Calculations on ordered In0.5Ga0.5AlO3 (space group R3) (-0.8% biaxial strain in the (0001) plane) with LDA yield a calculated Eg of 2.90 eV.
With PBE, we obtain for NiPt (space group P2) (+1.6% uniaxial strain along [001]) a largest Ni–ligand distance in the first coordination shell of 2.754 Å and a mean strain normal to the load axis of -0.474 %.
With LDA, we obtain for Cs2PbZnBr6 (space group Pmm2) (at 3 GPa) a calculated Eg^dir of 2.093 eV.
Calculations on ScRh6C2S2 (space group Pm) with rSCAN yield a density of states N(E) averaged over approximately EF ± 0.4 eV of 0.528 states/eV per atom.
With PET-OMAD-S (machine-learned potential), we obtain for tetragonal GeS2 (space group I-42d) (-0.5% biaxial strain in the (110) plane) an atomic volume of 23.3 Å³ per atom. In the lab, unstrained GeS2 (I-42d) shows a volume of 22.88 Å³/atom (diffraction).
Calculations on Fe2Pt3Pd3 (space group P4mm) (-2.25% biaxial strain in the (001) plane) with PBE yield an atomic volume of 14.5 Å³ per atom.
With LDA, we obtain for YInO3 (space group R32) an electron band mass of 0.33 m_e.
Calculations on TiTaO4 (space group Cmmm) (at 10 GPa) with PBEsol yield an a of 6.544 Å, a cell parameter along the b axis of 6.661 Å, a c lattice constant of 2.942 Å, a density of 7.583 g/cc, an avg. NN distance rNN of 1.964 Å and a distance from oxygen to the closest atom in its first coordination shell of 1.962 Å.
Calculations on Al2PAs (space group P3m1) with GFN1-xTB (tight binding) yield an atomic volume of 21.4 Å³ per atom.
Calculations on SrZnRuO4 (space group I4mm) with MACE-MPA-0 (machine-learned potential) (remark: without LO-TO splitting) yield a highest phonon wavenumber at q = 0 (without LO–TO splitting) of 710 cm^-1.
With GFN1-xTB (tight binding), we obtain for a two-dimensional crystal of ZrPtS4 (+2% uniaxial strain in its plane, at right angles to a shortest lattice vector) (remark: without LO-TO splitting) a highest phonon wavenumber at q = 0 (without LO–TO splitting) of 305 cm^-1.
Calculations on ordered In0.75Ga0.25Se (space group P3m1) (+1% uniaxial strain along [0001], other dimensions held) with PBE0@PBE yield a calculated Eg of 1.68 eV.